DFT results

| compound | symmetry | system | method | remark | result | experimental value |
|---|---|---|---|---|---|---|
| LaInZnTeSe2 | Pm, monoclinic | - | rev-vdW-DF2 | - | theoretical minimum direct energy gap 0.987 eV | - |
| In5Bi3S3 | Pmm2 | - | PET-OMAD-S (machine-learned potential) | - | lowest optical phonon frequency at Γ (imaginary shown as negative) 19.25 cm^-1 | - |
| A15 V3Pd | - | [111] axis strained by +1.5%, remaining dimensions unchanged | PET-OMAD-S (machine-learned potential) | - | energy relative to the unstrained structure 2.815 meV/atom; uniaxial stress σ (positive in tension) 4.430 GPa | - |
| VAu3 | Pm-3m, cubic | - | MACE-MPA-0 (machine-learned potential) | - | bulk elastic modulus 121 GPa | - |
| TaTi3SiC2 | Cmcm, orthorhombic | - | GGA-PBEsol | - | bulk elastic modulus 211 GPa | - |
| Sn3S3Se2Te | P3m1, trigonal | +1.6% equibiaxial strain in (0001), other strain components zero | rev-vdW-DF2 | doubtful: the average over energy may be far from the value at the Fermi level itself, and can even change the other way | DOS near E_F (about ±0.2 eV) 0.176 states/eV per atom | - |
| BeCu2SiTeSe3 | P1, triclinic | - | PET-MAD-S 1.6 (machine-learned potential) | - | bulk elastic modulus 65 GPa | - |
| ordered Sn0.4Si0.2Ge0.4 | R3m, rhombohedral | under biaxial strain of -1.2% in the (0001) plane | GFN1-xTB (tight binding) | - | energy relative to the unstrained structure 2.079 meV/atom; mean in-plane stress σ_∥ (positive = tensile) -1.052 GPa | - |
| 1T-ZrSe2 | P-3m1, trigonal | - | DFT-LDA | - | polycrystalline shear modulus in the Voigt-Reuss-Hill approximation 25.99 GPa; E_Hill 62.95 GPa; elastic stiffness constant C11 117.2 GPa; elastic stiffness constant C12 23.54 GPa; elastic stiffness constant C13 9.45 GPa; elastic stiffness constant C33 45.42 GPa | - |
| NbMo5 | Cmmm, orthorhombic | - | HSEsol+SOC | - | theoretical bandgap energy 0.00 eV | - |
| Sr2CuF6 | Cmce | -0.5% uniaxial strain along [100] | GGA-PBEsol | - | magnetization M 0.11 μB/atom | - |
| HgZn3S3Te | R3m, rhombohedral | under biaxial strain of -0.8% in the (0001) plane | Stillinger-Weber (force field) | - | energy relative to the unstrained structure 0.909 meV/atom; mean in-plane stress σ_∥ (positive = tensile) -0.753 GPa | - |
| hexagonal WO3 | P6/mmm, hexagonal | under biaxial strain of -1% in the (11-20) plane | r2SCAN meta-GGA | - | mean atomic volume 14.8 Å³/atom | unstrained WO3 (P6/mmm): volume = 14.99 Å³/atom (diffraction) |
| HfCo2Sn | Fm-3m, cubic | in the TiCo2Sn lattice | DFT-LDA | - | magnetization M 0.16 μB/atom | unstrained HfCo2Sn (Fm-3m): saturation moment per atom = 0.5025 μB (polycrystal, SQUID magnetometry) |
| BaCr2O5 | Pmmn, orthorhombic | - | HSE06 hybrid DFT | - | longest O bond length in the first coordination shell 2.004 Å | - |
| Fe5Si7 | I4mm, tetragonal | - | TASK | - | magnetization M 0.45 μB/atom | - |